Simulation summary

[optPBE-vdW] Pt2Ge in P63/mmc, No. 194 (remark: without LO-TO splitting): maximum zone-center phonon frequency (no LO-TO splitting) = 235 1/cm
[r2SCAN meta-GGA] CdBe4SSe4 in I-4m2, No. 119 (remark: without LO-TO splitting): maximum zone-center phonon frequency (no LO-TO splitting) = 589 1/cm
[r2SCAN meta-GGA] VTiSiC3 in P3m1, No. 156, shear strain of +2.4% between the [11-20] and [1-100] directions (remark: without LO-TO splitting): maximum zone-center phonon frequency (no LO-TO splitting) = 791 1/cm
[MACE-MPA-0 (machine-learned potential)] La6Sn3O2 in I4/mmm, No. 139 (remark: without LO-TO splitting): maximum zone-center phonon frequency (no LO-TO splitting) = 246 1/cm
[r2SCAN meta-GGA] CdSnZn2Te4 in C2/m, No. 12 (remark: without LO-TO splitting): maximum zone-center phonon frequency (no LO-TO splitting) = 144 1/cm
[HSE06 hybrid DFT] C15 TaV2 in Fd-3m, No. 227, uniaxially strained by -3% along [110] (remark: without LO-TO splitting): maximum zone-center phonon frequency (no LO-TO splitting) = 335 1/cm
[PET-OMAD-S (machine-learned potential)] Ta2WAl in Fm-3m (remark: without LO-TO splitting): maximum zone-center phonon frequency (no LO-TO splitting) = 312 1/cm
[r2SCAN meta-GGA] ThTlInF6 in P-6, No. 174, under biaxial strain of +3% in the (0001) plane (remark: without LO-TO splitting): maximum zone-center phonon frequency (no LO-TO splitting) = 429 1/cm
[DFT (PBEsol)] LiCu3 in Pm-3m, +3.6% shear strain between [110] and [001] (remark: without LO-TO splitting): maximum zone-center phonon frequency (no LO-TO splitting) = 453 1/cm
[r2SCAN+D3(BJ)] HfZrTiS6 in P3m1, +0.75% uniaxial strain along [11-20] (remark: doubtful; without LO-TO splitting): maximum zone-center phonon frequency (no LO-TO splitting) = 367 1/cm
[r2SCAN meta-GGA] ordered In2Sb0.5P0.5Bi in I-4, No. 82, under biaxial strain of +2% in the (001) plane (remark: without LO-TO splitting): maximum zone-center phonon frequency (no LO-TO splitting) = 279 1/cm
[DFT (PBEsol)] AgCuPS4 in I-4, No. 82 (remark: without LO-TO splitting): maximum zone-center phonon frequency (no LO-TO splitting) = 527 1/cm
[PET-OMAD-S (machine-learned potential)] LaRuIrP2 in I-4m2, No. 119 (remark: without LO-TO splitting): maximum zone-center phonon frequency (no LO-TO splitting) = 376 1/cm
[DFT (PBEsol)] Ca6ZrSe8 in Fm-3m, No. 225, (001)-plane biaxial strain: -2.25%, cell clamped out of plane (remark: without LO-TO splitting): maximum zone-center phonon frequency (no LO-TO splitting) = 276 1/cm
[SevenNet-0 (machine-learned potential)] β-CuAlO2 (remark: without LO-TO splitting): maximum zone-center phonon frequency (no LO-TO splitting) = 791 1/cm; vs measured: CuAlO2 (delafossite, R-3m): highest zone-centre phonon 767 cm⁻¹ (powder, Raman spectroscopy)
[DFT (PBEsol)] CdSnSiO5 in C2/c, No. 15, uniaxially strained by -2.4% along [001] (remark: without LO-TO splitting): maximum zone-center phonon frequency (no LO-TO splitting) = 931 1/cm
[r2SCAN meta-GGA] Sc3Co2Ga in P4/mmm, No. 123, uniaxially strained by -2.4% along [001] (remark: without LO-TO splitting): maximum zone-center phonon frequency (no LO-TO splitting) = 288 1/cm
[HSE06 hybrid DFT] BaAu3 in R-3m, No. 166 (remark: without LO-TO splitting): maximum zone-center phonon frequency (no LO-TO splitting) = 125 1/cm
[r2SCAN+D3(BJ)] ordered Sr0.5Ca0.5I2 in P2/m, No. 10, under biaxial strain of -2% in the (100) plane (remark: without LO-TO splitting): maximum zone-center phonon frequency (no LO-TO splitting) = 199 1/cm
[CHGNet 0.3.0 (machine-learned potential)] CdIr2Sn2 in P-3m1, No. 164, under biaxial strain of +2% in the (0001) plane (remark: without LO-TO splitting): maximum zone-center phonon frequency (no LO-TO splitting) = 127 1/cm
[r2SCAN+rVV10] ZnWO4 in C2/c, No. 15 (remark: without LO-TO splitting): maximum zone-center phonon frequency (no LO-TO splitting) = 914 1/cm; vs measured: ZnWO4 (P2/c): highest zone-centre phonon 906 cm⁻¹ (Raman spectroscopy)
[DFT (PBEsol)] CuHg2BS4 in I-4, No. 82, uniaxially strained by +1.5% along [100] (remark: without LO-TO splitting): maximum zone-center phonon frequency (no LO-TO splitting) = 611 1/cm
[DFT (PBEsol)] CsVS2 in C2/c, No. 15, in the CsVSe2 lattice (remark: without LO-TO splitting): maximum zone-center phonon frequency (no LO-TO splitting) = 454 1/cm
[r2SCAN meta-GGA] Sc2HfCu in P4/mmm, No. 123, uniaxially strained by +1% along [001] (remark: without LO-TO splitting): maximum zone-center phonon frequency (no LO-TO splitting) = 184 1/cm